Simulation summary

HfPtSi (space group F-43m), -1.2% biaxial strain in the (001) plane; GLLB-SC (remark: doubtful); CBM effective mass: 0.91 mₑ
ZrScN2 (space group P4/mmm, no. 123); PBEsol; N(E) within ~0.4 eV of E_F: 0.213 states/eV per atom; shear modulus (VRH average): 178.8 GPa; modulus of elasticity (Hill average): 431.5 GPa; frequency of the highest optical mode at Γ in the computed cell: 509.5 cm⁻¹; ν_VRH: 0.207; v_L (polycrystal): 9.022 km s⁻¹
Zr2CN (space group R-3m, no. 166); PBEsol; room-temperature resistivity: 12 μΩ cm
CaZn2As2 (space group P-3m1, no. 164), at 2 GPa; PET-OMAD-S+D3(BJ) (machine-learned potential); isotropic average of the lattice thermal conductivity tensor at room temperature: 6.174 W m-1 K-1; in-plane (⊥ c) lattice thermal conductivity at room temperature: 6.873 W m-1 K-1; κ_L along the c axis at room temperature: 4.776 W m-1 K-1; average lattice thermal conductivity of the isotopically pure crystal at room temperature: 6.250 W m-1 K-1
TiAgIrAl (space group F-43m); PET-OMAD-S (machine-learned potential); shear modulus (VRH average): 43.14 GPa; modulus of elasticity (Hill average): 119.6 GPa; elastic constant C11: 198.5 GPa; elastic constant C12: 164.7 GPa; elastic constant C44: 79.15 GPa; ν_VRH: 0.387
InGa2P3 (space group I-4m2, no. 119), at the lattice parameters of InGa2As3; PBE; calculated VBM–CBM gap: 0.2 eV
lithium azide (space group R-3m, no. 166); r²SCAN; CBM effective mass: 1.60 mₑ
Ru2PtNi (space group P-6m2); SCAN (remark: doubtful: the average over energy may be far from the value at the Fermi level itself, and can even change the other way); N(E) within ~0.2 eV of E_F: 1.103 states/eV per atom
lanthanum disilicide (space group I4/mmm, no. 139); PBEsol+SOC; N(E) within ~0.2 eV of E_F: 0.490 states/eV per atom; Fermi-surface average of v_F: 6.433 10⁵ m/s
delafossite copper aluminum dioxide (space group R-3m, no. 166), at 12 GPa; PBEsol; lowest zone-center optical phonon frequency (negative if imaginary): 144.6 cm⁻¹; mean high-frequency relative permittivity: 5.817; isotropic average of the lattice thermal conductivity tensor at room temperature: 87.43 W m-1 K-1; in-plane (⊥ c) lattice thermal conductivity at room temperature: 84.66 W m-1 K-1; κ_L along the c axis at room temperature: 92.96 W m-1 K-1; average lattice thermal conductivity of the isotopically pure crystal at room temperature: 89.01 W m-1 K-1 [measured: CuAlO2 (R-3m) at ambient pressure: electronic permittivity = 5.1 (single crystal, in the basal plane, fit to refractive-index dispersion from interference fringes); CuAlO2 (delafossite, R-3m) at ambient pressure: thermal conductivity = 3.5 W/(m K) (298 K, bulk material), thermal conductivity = 3.5 W/(m K) (298 K)]
LiBSiO4 (space group I-4, no. 82), +1.6% (001) biaxial strain, out-of-plane dimension fixed; HSE06@PBE; calculated VBM–CBM gap: 8.3 eV
Ga3BP4 (space group P-43m, no. 215); PET-MAD-S 1.6 (machine-learned potential); V/N: 18 Å3/atom
wurtzite boron nitride, (11-20) plane strained biaxially by -1.6%; GFN1-xTB (tight binding); V/N: 6 Å3/atom [measured: unstrained BN (F-43m): volume = 5.91 Å³/atom (diffraction)]
zinc-blende AlAs (space group F-43m); PBE; CBM effective mass: 0.33 mₑ [measured: electron mass = 0.71 m_e (low temperature)]
B2 CoAl (space group Pm-3m); LDA; E_f: -0.7 eV atom⁻¹ [measured: formation enthalpy = -110 kJ/mol, or -0.56 eV/atom]
TaSi2C3 (space group I-4m2, no. 119); PBEsol; calculated VBM–CBM gap: 0.0 eV